Computed values

Formula & Space group & System & Method & Remark & Result & measured \\
\hline
ordered Ba0.5Sr0.5RuO3 & P4/mmm, no. 123 & - & PBEsol & doubtful & net magnetic moment 0.3 μB per atom & - \\
Mn2OSe & P-4m2, no. 115 & +2% biaxial strain in the (001) plane & PBEsol & - & lattice constant a 3.724 Å; lattice constant c 4.569 Å; density 5.369 g/cm³; mean distance to the nearest neighbour 2.097 Å; shortest distance from Se to its first shell of neighbours 2.486 Å; longest distance from Se to its first shell of neighbours 2.486 Å & - \\
ordered Bi2Te1.5S0.5Se & Pm, no. 6 & -1% uniaxial strain along [001] & GFN1-xTB (tight binding) & - & energy relative to the unstrained cell 0.241 meV/atom; uniaxial stress, positive in tension -0.288 GPa & - \\
Sn3PO4F3 & R3, no. 146 & -0.8% uniaxial strain along [1-100] & PBE & - & volume 19 Å³ per atom & unstrained Sn3PO4F3 (R3): volume = 17.34 Å³/atom (diffraction) \\
ordered AlP0.4As0.6 & R3m, no. 160 & - & PBEsol & - & calculated smallest direct gap 1.938 eV & - \\
ordered Ti0.5Zr0.5C & P4/mmm, no. 123 & - & r²SCAN & - & formation energy -1.0 eV per atom & - \\
ZnCu3O4 & P4mm, no. 99 & - & LDA & - & volume 11 Å³ per atom & - \\
gamma-CuBr & F-43m, no. 216 & +2% uniaxial strain along [111], other dimensions held & PET-OMAD-S (machine-learned potential) & - & lowest optical phonon at the zone centre (negative if imaginary) 131.9 cm⁻¹ & - \\